Computed values

MnGaAl2 (P4_2/mnm, no. 136), neutral Vac_Mn center, manganese-rich environment | r2SCAN | ΔEf: 2.2 eV
Y3Fe2Si3 (Cmcm, no. 63), compare: mixture | LDA against the same mixture relaxed again | formation energy with respect to competing phases (LDA): -35 meV atom⁻¹
La3CoGe3 (C2/m, no. 12), (20-1) slab | r2SCAN | surface energy γ: 0.6 J/m^2
Ti4VGe3 (P-31m, no. 162), (2-1-12) slab | r2SCAN | surface energy γ: 2.0 J/m^2
Gd3Au2In3 (P-62m, no. 189) | r2SCAN+rVV10 (remark: the magnetic order is undecided) | maximum magnetic moment on an individual atom: 7.11 μB | magnetization: 0.00 T | spin polarization ratio at the Fermi energy (absolute value): 0.00 % | energy of the lowest non-ferromagnetic order relative to the ferromagnetic state: -8 meV per magnetic atom
CePd3Se4 (Pm-3n) | r2SCAN+rVV10 | volumetric mass density: 7.47 g cm⁻³ | formation energy with respect to competing phases: -12 meV atom⁻¹ | crystal binding energy relative to isolated atoms: 4.51 eV per atom | DOS at the Fermi level: 0.46 per eV per atom
Ba2CdBr6 (P2_1/c, no. 14) | an estimate of Ce³⁺'s light (r2SCAN+U ΔSCF and a learned potential's force constants, scaled to measurement) | estimated Ce³⁺ 5d–4f photoluminescence (PL) energy: 3.54 eV
Y2(SO4)3 (R-3c) | HSE06 | calculated lowest direct bandgap: 7.78 eV
La2BiO2 (I4/mmm, no. 139), (101) slab | r2SCAN | electron work function: 3.6 eV
Ruddlesden-Popper Ba2ZrO4 (I4/mmm), (001) surface | RPBE (remark: on (001), next to Ba and O) | E_ads(dissociated H2, adjacent fragments, RPBE): 0.10 eV
ZrOsBe4 (F-43m, no. 216) | r2SCAN | K0: 185 GPa
Tc7Fe3 (P2_1, no. 4) | r2SCAN | G-modulus: 74 GPa | modulus of elasticity in tension: 201 GPa
ScAlO3 perovskite (Pnma, no. 62) | HSE06 with spin-orbit coupling where it matters, at 300 K | density of states effective mass for electrons mde with the HSE06 hybrid functional: 6.66 mₑ
rock salt YbO | r2SCAN | net spin moment: 0.0 μB/atom
ZrSe3 (P2_1/m, no. 11) | r2SCAN+rVV10 | interlayer sliding barrier: 2.55 meV/Å^2 | interlayer slip barrier (harder-to-shear interface if there are two): 2.55 meV/Å^2
scheelite-type YVO4 (I4_1/a, no. 88) | HSE06 | calculated lowest direct bandgap: 4.40 eV | calculated SOC-corrected band gap: 4.40 eV; vs experimental value: YVO4 (zircon, I41/amd): band gap 3.8 eV (single crystal, optical absorption and reflectance)